Measurements on KTaO3 (Pm-3m) find a C44 of 107.1 GPa. With revPBE+D3, we obtain for KTaO3 (space group Pm-3m) an elastic constant C33 of 430 GPa, an elastic constant C44 of 99.5 GPa and an elastic constant C66 of 99.5 GPa. When GeS2 (Fdd2) is measured, a = 11.66, b = 22.34, c = 6.86 Å (diffraction, on the paper's own axes). Calculations on orthorhombic GeS₂ (space group Fdd2) with revPBE (remark: it relaxed far from the starting structure) yield a lattice constant a of 11.033 Å, a lattice constant b of 23.381 Å and a lattice constant c of 8.820 Å. Calculations on rocksalt YSb with PBE+D3 yield an isotropic shear modulus of 38.2 GPa, an isotropic Young's modulus of 95.9 GPa, an isotropic Poisson's ratio of 0.256, an elastic constant C11 of 167 GPa, an elastic constant C12 of 14.8 GPa and an elastic constant C13 of 14.8 GPa. With r²SCAN+D3, we obtain for K₂Mg(CO₃)₂ (space group R3̄m) an isotropic shear modulus of 27.4 GPa, an isotropic Young's modulus of 72.4 GPa, an isotropic Poisson's ratio of 0.324, an elastic constant C11 of 189 GPa, an elastic constant C12 of 57.7 GPa and an elastic constant C13 of 34.7 GPa. With r²SCAN0, we obtain for α-As₂Te₃ (space group C2/m) an isotropic shear modulus of 12.4 GPa, an isotropic Young's modulus of 29.9 GPa, an isotropic Poisson's ratio of 0.200, an elastic constant C11 of 19.2 GPa, an elastic constant C12 of 4.9 GPa and an elastic constant C13 of 4.1 GPa. When Ni2ZrSn (Fm-3m) is measured, a = 6.276 Å (diffraction). Calculations on Ni₂ZrSn (space group Fm3̄m) with OFR2 yield a lattice constant a of 6.249 Å. When SrWO4 (I41/a) is measured, the highest zone-centre phonon is 921 cm⁻¹ (room-temperature Raman scattering). Calculations on tetragonal SrWO₄ with rev-vdW-DF2 (remark: without LO-TO splitting) yield a top optical phonon of 908 cm⁻¹. With PBE0, we obtain for RbAuI3 (space group C2/m) a computed least direct gap of 2.43 eV. With HSE, we obtain for xenotime HoPO₄ (remark: 4f levels left out) a computed least direct gap of 8.05 eV. In experiments on MnBr2 (P-3m1), a = 3.869 Å (CdI2 type). With revTPSS, we obtain for MnBr₂ (space group P3̄m1) (remark: it relaxed far from the starting structure) a lattice constant a of 3.839 Å and a lattice constant c of 7.887 Å. As measured, Ni3P (I-4) has a bulk modulus of 195 GPa (schreibersite, 298 K, isothermal, third-order Birch-Murnaghan fit, powder and single-crystal data, synchrotron XRD compression). With r²SCAN, Reuss's bound at 300 K, we obtain for tetragonal Ni₃P a bulk modulus of 208 GPa. As measured, NbCr2 (Fd-3m) has a = 6.971 Å (MgCu2 type). Calculations on C15 NbCr₂ with r²SCAN0 yield a lattice constant a of 7.296 Å. Calculations on Cs2AgBiCl6 double perovskite (space group Fm-3m) with optB86b-vdW yield a bulk modulus of 30 GPa. With HSEsol, we obtain for monoclinic MoO2 (space group P21/c) a spin moment of Mo of 0.42 μB. With SCAN, we obtain for LaRu4P12 (space group Im-3) a volume of 15.4 Å³ per atom. Experimentally, KEuPSe4 (P21/m) has a band gap of 1.88 eV. With CAM-B3LYP, we obtain for KEuPSe4 (space group P21/m) (on the r2SCAN+rVV10 structure) a computed least direct gap of 4.68 eV. When Y3Al5O12 (Ia-3d) is measured, the volume is 10.82 Å³/atom (296 K, diffraction). Calculations on YAG (Y₃Al₅O₁₂) (space group Ia3̄d) with HSEsol yield a volume of 10.6 Å³ per atom. In experiments on Na2SrGeS4 (R3c), the volume is 23.15 Å³/atom (296 K, diffraction). Calculations on Na₂SrGeS₄ (space group R3c) with GGA-PBEsol yield a volume of 22.9 Å³ per atom. Calculations on perovskite KCoF₃ (space group Pm3̄m) with LAK (remark: in its own antiferromagnetic order) yield a net moment of 0.00 μB per atom. In experiments on Pb5Ge3O11 (P3), the band gap is 3.2 eV (single crystal, approximate). Calculations on Pb₅Ge₃O₁₁ (space group P3) with PBE0 yield a computed band gap of 4.38 eV. Measurements on KAl3(SO4)2(OH)6 (R-3m) find a = 6.982, c = 17.32 Å (alunite). With r²SCAN+D3, we obtain for KAl₃(SO₄)₂(OH)₆ (space group R3̄m) a lattice constant a of 6.972 Å and a lattice constant c of 17.015 Å. Calculations on Bi₂MoO₆ (space group P2₁/c) with GGA-PBEsol yield a lattice constant a of 17.153 Å, a lattice constant b of 22.414 Å, a lattice constant c of 5.554 Å and a cell angle β of 90.44 degrees. Measurements on Ba5(BO3)3F (Pnma) find a volume of 16.12 Å³/atom (293 K, diffraction). With rVV10, we obtain for Ba5(BO3)3F (space group Pnma) a volume of 16.4 Å³ per atom. Measurements on Co2FeGe (Fm-3m) find an ordered moment of 2.56 μB (for Fe, 5 K, powder neutron diffraction). With r²SCAN+D4, we obtain for Heusler Co2FeGe (space group Fm-3m) a spin moment of Co of 1.54 μB and a spin moment of Fe of 3.11 μB.